First-principles data

Compound	Symmetry	System	Functional	Remark	Result	experiment
Ca₃STe₂	P6₃/mmc	-	LDA	-	electron effective mass m* 0.46 mₑ	-
Y₂Sc₄Sn₃O₂	I4/mmm	(101) slab, 12.8 Å slab	r²SCAN	-	average distance from each atom to its closest neighbor 2.448 Å; film thickness measured between the outermost atomic centers 12.11 Å; minimum distance between any two atoms 2.169 Å	-
indium diiodide	-	(001)-oriented film, ~11 Å thick, outermost I replaced by Cl	HSE	-	electron affinity (EA) 3.84 eV	-
ZrNi2Si	-	(10-10) film, about 10 Å thick (on the ordered crystal's own axes), with Pd for the outermost Ni	GGA-PBEsol	-	density of electronic states g(E) within roughly 0.2 eV on either side of the Fermi level 0.732 states/eV per atom	-
K₃BiO₄	P-1	-	PET-OMat-S (machine-learned potential)	-	V/N 20.0 A^3/atom	volume = 18.71 Å³/atom (diffraction)
HfZrBi	I4mm	-	HSE	-	density of electronic states g(E) within roughly 0.2 eV on either side of the Fermi level 0.753 states/eV per atom; ⟨v_F⟩ 3.042 10⁵ m/s	-
NaNbRhIn	F-43m	-	r²SCAN	-	v_L (polycrystal) 5.004 km s⁻¹; transverse sound velocity v_t of the polycrystalline aggregate 2.588 km s⁻¹; θ_D^el 335.2 K	-
lead diselenide	Pa-3	Cl on the Se site (ClSe), substituted fraction x = 1/16	PET-MAD-S 1.6 (machine-learned potential)	-	substitutional energy -1.17 eV	-
CoCu₂Al₂	I4mm	Ni on the Co site (NiCo), substituted fraction x = 1/5	r2SCAN+rVV10	-	density of electronic states g(E) within roughly 0.4 eV on either side of the Fermi level 0.372 states/eV per atom; spin polarisation near the Fermi level -16.54 %; cell spin magnetic moment 3.786 μB; highest spin magnetic moment among all atomic sites 1.087 μB	-
Ta₅Rh	Cmmm	neutral Rh antisite on the Ta site (RhTa) (next to 2 Rh and 12 Ta), periodic cell with 36 atoms	r²SCAN	-	density of electronic states g(E) within roughly 0.4 eV on either side of the Fermi level 0.753 states/eV per atom	-
Y₄Ni₂InSn₄	P-1	-	AM05	-	density of electronic states g(E) within roughly 0.4 eV on either side of the Fermi level 0.509 states/eV per atom	-
Fe₃Co₄	R3m	neutral Co monovacancy (VCo) (next to 2 Co and 6 Fe), 28-site supercell, μ_Co at the Co-rich limit	SOGGA	doubtful: it includes the strain energy of another functional's geometry	defect formation energy 2.05 eV	-
SnSiBi₂Te₆	P31m	-	rev-vdW-DF2	-	mixing energy relative to SnBiTe₃ and SiBiTe₃ in the P-31m structure 6.751 meV atom⁻¹	-
Ga₂Al₅SiP₂Sb₆	Cm	intermediate pair	PET-OMat-S (machine-learned potential)	-	binding energy E_b of the defect pair (negative for attraction) 0.238 eV	-
In4GaNAs4	I-4	(100) surface, 9.1 Å film	LDA	doubtful: it includes the strain energy of another functional's geometry	specific surface energy 0.96 J m⁻²	-
Mn	I-43m	Zn substituting for Mn (site 3 of 4), 1 in 29	GGA-PBEsol	doubtful	density of electronic states g(E) within roughly 0.4 eV on either side of the Fermi level 1.270 states/eV per atom; spin polarisation near the Fermi level 5.82 %	-
Ti₃TaIn₂	P-3m1	-	r²SCAN	-	V/N 18.3 A^3/atom	-
IrAlF₆	R-3	-	HSE	-	V/N 11.8 A^3/atom	-
Nb₂Pd	Fmmm	(100) slab, 7.2 Å slab	GGA-PBEsol	-	specific surface energy 2.59 J m⁻²	-
HfZrTi₂As₂	I4mm	-	GGA-PBEsol	-	elastic stiffness coefficient c33 286.7 GPa; elastic stiffness coefficient c44 74.28 GPa; VRH Poisson's ratio 0.278; v_L (polycrystal) 5.538 km s⁻¹; transverse sound velocity v_t of the polycrystalline aggregate 3.071 km s⁻¹; θ_D^el 396.0 K	-
HgPF6Br	P1	sheet, 1 layer	HSE06+D3	-	calculated minimum direct band gap 3.852 eV	-
ScPt2Ga7	I4/mmm	neutral Sc-on-Ga antisite (10-fold site), 30-atom cell, from the pure elements	PET-OMAD-S (machine-learned potential)	-	defect formation energy -1.28 eV	-
GeSiC	I41md	(110) surface, 4.7 Å film	HSE	doubtful: it includes the strain energy of another functional's geometry	specific surface energy 1.10 J m⁻²	-
Nb₂WCN₂	P-6m2	S on the N site (SN), substituted fraction x = 1/8	r²SCAN	-	unit cell dimension a 2.980 Å; c-axis lattice parameter 8.752 Å; ⟨d⟩ from the doped site to its 6 NNs 2.346 Å; lattice volume change on a per-atom basis 3.544 %	-
scheelite-type CaMoO4	I41/a	Na substituting for Mo, 1 in 4	r²SCAN	-	cell spin magnetic moment 5 μB; highest spin magnetic moment among all atomic sites 1.115 μB	-
NaMg₂InSe₄	I-42m	(100) slab, 9.4 Å slab	HSE	-	calculated minimum direct band gap 2.238 eV	-
Mg₄ZnCd₅Se₈Te₂	Cm	-	SevenNet-l3i5+D3(BJ) (machine-learned potential)	-	enthalpy of formation -0.74 eV/atom	-
AlZrTaO₆	P4₂nm	(100) slab, 7.0 Å slab	HSE	-	calculated band gap 4.72 eV	-
MnPtSe₄	P2/m	-	HSE	-	net magnetization 0.51 μB/atom	-
strontium phosphide	P-3m1	(10-10) slab, 17.6 Å slab	LDA	doubtful: it includes the strain energy of another functional's geometry	specific surface energy 1.19 J m⁻²	-
In₃GaAl₃P₇	Cm	neutral P monovacancy (VP) (site 3 of 7), periodic cell with 42 atoms	r²SCAN	-	highest spin magnetic moment among all atomic sites 0.106 μB	-
WSTe	R3m	sheet, 1 layer	rVV10	-	hole effective mass (harmonic mean over directions) 3.631 mₑ	-